DFT results

HfSn3O8 (Pmm2, orthorhombic), on the lattice of HfZr3O8 | vdW-DF-cx | mean electron mass 0.21 electron masses
ZnGeCSe (I2_12_12_1, orthorhombic), +4.5% biaxial strain in the (100) plane | PBEsol (remark: doubtful: the gap is so narrow that the bands may be inverted) | mean electron mass 0.38 electron masses
PHF2 (P2_12_12_1, orthorhombic), +2% biaxial strain in the (001) plane | r2SCAN+D3(BJ) (remark: doubtful) | mean electron mass 0.83 electron masses
CaGaGeH (P3m1, trigonal), +1% biaxial strain in the (0001) plane | revPBE | mean electron mass 0.21 electron masses
ordered In0.25Ga0.5Al0.25P (Pm, monoclinic) | LDA | mean electron mass 0.16 electron masses
SnC3O8 (C2) | PBEsol (remark: doubtful) | mean electron mass 0.69 electron masses
Cs2Te3 (Cmc21), +2.25% shear strain between [100] and [010] | PBEsol | mean electron mass 0.57 electron masses
sodium lanthanum titanate (Amm2, orthorhombic) | PBE | mean electron mass 0.88 electron masses
Cd2PbSSe2 (I-4m2, tetragonal) | r2SCAN | mean electron mass 0.28 electron masses
WMoO6 (Pmc21), +1.5% biaxial strain in the (001) plane | vdW-DF-C09 | mean electron mass 0.97 electron masses
defect chalcopyrite CdGa2Se4 (I-4), -0.5% biaxial strain in the (001) plane | PBE | mean electron mass 0.14 electron masses [measured: unstrained CdGa2Se4 (I-4): electron mass = 0.14 m_e (single crystal, 13 K, analysis of measured exciton spectra)]
Sc2YAlO6 (P-6m2, hexagonal), at 16 GPa | LDA | mean electron mass 0.58 electron masses
melilite-type Ba2CdGe2O7, on the lattice of Ba2ZnGe2O7 | r2SCAN | mean electron mass 0.40 electron masses
SnZr3O8 (Amm2, orthorhombic) | rev-vdW-DF2 | mean electron mass 0.63 electron masses
CaB2SnO6 (R-3, rhombohedral), at 16 GPa | AM05 | mean electron mass 0.80 electron masses
Al3AsSb2 (P3m1, trigonal), -3% biaxial strain in the (10-10) plane, other dimensions held | PBE+D3 | mean electron mass 0.13 electron masses